Computed values

PBEsol0 gives cubic LiBr (lithium bromide) (space group Fm-3m) (at the lattice parameters of LiCl) a calculated direct gap Eg,dir of 7.993 eV. Experimentally, unstrained LiBr (NaCl structure, Fm-3m) has a band gap of 7.95 eV. DFT (PBE) predicts that HgIn2S4 (space group I-4) (at 2 GPa) has a calculated direct gap Eg,dir of 1.204 eV. As measured, HgIn2S4 (Fd-3m) at ambient pressure has a smallest direct gap of 1.75 eV (optical reflection). DFT (PBEsol) gives trigonal WMoS3Se (space group P3m1) (biaxially strained by +1% in the (0001) plane) a calculated direct gap Eg,dir of 1.468 eV. DFT (PBEsol) gives tetragonal ThOS (thorium oxysulfide) (space group P4/nmm) a calculated direct gap Eg,dir of 0.907 eV. Measurements on ThOS (P4/nmm) find a band gap of 2.22 eV (single crystal, single-crystal optical absorption). GW (G0W0@PBE) gives trigonal ordered Ga0.5Al0.5N (space group P3m1) (biaxially strained by -2.4% in the (10-10) plane) a calculated direct gap Eg,dir of 4.107 eV. DFT (PBEsol) gives rhombohedral GaAlAsSb (space group R3m) (biaxially strained by +2.4% in the (0001) plane) (remark: doubtful: the gap is so narrow that the bands may be crossed or inverted) a calculated direct gap Eg,dir of 0.029 eV. DFT (PBE) predicts that tetragonal Mg2TlInH6 (space group P4/mmm) (biaxially strained by +1.2% in the (100) plane) has a calculated direct gap Eg,dir of 1.947 eV. HSEsol predicts that TiGeO4 (space group P-4m2) (on the lattice of HfGeO4) has a calculated direct gap Eg,dir of 2.582 eV. HSE06+D4 gives rock-salt RbF (space group Fm-3m) a calculated direct gap Eg,dir of 7.492 eV. When it is measured, the band gap is 10.0 eV (approximate value). HSE06@PBE gives zinc-blende AlP (space group F-43m) (+1.5% uniaxial strain along [001]) a calculated direct gap Eg,dir of 4.074 eV. Measurements on unstrained AlP (F-43m) find a smallest direct gap of 3.6 eV (298 K, at zone centre). r2SCAN+D3(BJ) predicts that In5GaSe5S (space group P3m1) (-1.5% uniaxial strain along [1-100]) has a calculated direct gap Eg,dir of 0.744 eV. mBJ gives orthorhombic Ga2AlPAs2 (space group Imm2) (+1% equibiaxial strain in (001), other strain components zero) a calculated direct gap Eg,dir of 1.907 eV. PBE0@PBE gives a two-dimensional crystal of ordered Sn0.5Ge0.5O a calculated direct gap Eg,dir of 3.673 eV. HSE06@PBE gives orthorhombic Cd2SnMgO4 (space group Pmm2) a calculated direct gap Eg,dir of 2.486 eV. DFT-LDA gives a two-dimensional crystal of BiSbSe3 a calculated direct gap Eg,dir of 1.044 eV. B3LYP gives K2PtBr4 (space group P4/mmm) (+2.4% biaxial strain in the (001) plane) a calculated direct gap Eg,dir of 3.166 eV.